Computed values

r2SCAN+U predicts that the NaV2O4(010) surface [Pmmn, orthorhombic] has a ΔE_ads(H2O) at a metal/metalloid cation site of -1.10 eV, a ΔE_ads(NH3) at a metal/metalloid cation site of -0.82 eV and a cation-site adsorption energy of H2O relative to that of NH3 of -0.28 eV.
HSE predicts that Li2Cd2O3 [R-3m, rhombohedral] has a computed energy band gap of 2.46 eV.
r²SCAN predicts that the Co3Pd(20-21) surface [P63/mmc, hexagonal] has an E_vac − E_F of 4.68 eV.
r²SCAN gives ordered Mg0.75Zn0.25O [Cm, monoclinic] a r2SCAN-calculated ε_inf of 3.09.
r2SCAN+D4 gives AsPO4 [Pnma, orthorhombic] a crystallographic density D_x of 3.75 g/cm³ and an energy relative to competing phases of -86 meV atom⁻¹.
r²SCAN gives the In2SnS(110) surface [I-42d, tetragonal] (remark: on (110), next to In and Sn) a final-state energy for H2 dissociation onto adjacent sites (r2SCAN) of 0.02 eV.
r²SCAN gives Nb2CBi2 [R-3m] a crystallographic density D_x of 9.51 g/cm³, a cohesive energy of 5.33 eV atom⁻¹ and a N(E_F) of 0.45 per eV per atom.
r²SCAN predicts that Y2Fe2Co15 [R-3m, rhombohedral] has a largest atom-resolved magnetic moment of 2.92 Bohr magnetons, a net magnetization of 1.47 T, an unsigned degree of spin polarisation at E_F of 54 % and an energy of the lowest non-ferromagnetic order relative to the ferromagnetic state of 137 meV per magnetic atom.
r²SCAN predicts that the (100) surface of LiLuF4 [I41/a] has a surface energy per unit area of 0.73 J/m².
r²SCAN gives RuTaO4 [C2/m, monoclinic] a volume of 11.2 Å^3/atom.
Slack's formula on r2SCAN+rVV10's elastic constants gives Li2Mg3Si2 [R3m, rhombohedral] a κ_lat at room temperature from Slack's equation of 26.5 W/mK.
HSE predicts that Ba5Bi2O2 [C2/m, monoclinic] has a computed energy band gap of 1.44 eV.
GGA-PBEsol gives rock-salt YSb an E_f of -1.21 eV atom⁻¹. In the lab, it shows a formation enthalpy of -249.3 kJ/mol (powder, high-temperature direct synthesis calorimetry).
r²SCAN predicts that the Nd5Ni2Sb(112) surface [I4/mcm, tetragonal] (no spin) has an E_vac − E_F of 2.67 eV.
r²SCAN predicts that the (411) surface of Pt8Al [I4/mmm] has a surface energy per unit area of 1.85 J/m².
HSEsol gives hexagonal FeInO3 [P63/mmc] a computed energy band gap of 3.01 eV.
r2SCAN+rVV10 predicts that the cubic Ca2Sn(110) surface [Fm-3m, cubic] has a surface energy per unit area of 0.74 J/m².
HSE predicts that BaEuHfZrO6 [F-43m, cubic] (remark: the magnetic order is undecided) has a largest atom-resolved magnetic moment of 6.91 Bohr magnetons, a net magnetization of 0.57 T and an energy of the lowest non-ferromagnetic order relative to the ferromagnetic state of 1 meV per magnetic atom.
HSE06 with independent particles, at 589 nm gives α-TeO2 [P41212] (wavelength: 589) an index of refraction at λ = 589 nm (HSE06, if hν is below the direct bandgap) of 2.22 and a HSE06 birefringence at 589 nm (if below the direct band gap) of 0.105.
RPBE gives the (20-1) surface of Ni5B2 [C2/c] (no spin) an E_vac − E_F of 4.98 eV.
r²SCAN predicts that ZrSnF6 [P2/c, monoclinic] has a crystallographic density D_x of 4.83 g/cm³, an energy relative to competing phases of -7 meV atom⁻¹ and a cohesive energy of 5.19 eV atom⁻¹. Experimentally, ZrSnF6 (phase not stated) has a density of 4.21 g/cm³ (298 K).
r2SCAN+U+rVV10 gives the Magnéli phase V3O5(310) surface [P2/c, monoclinic] a surface energy per unit area of 1.49 J/m².
r²SCAN predicts that the (100) surface of HfZr4TiSi4 [P4/m] has a surface energy per unit area of 2.19 J/m².
HSE06, on the structure from r2SCAN predicts that Sr2PaF11 [Ibam, orthorhombic] has an optical dielectric constant ε_∞ calculated with HSE06 of 2.09.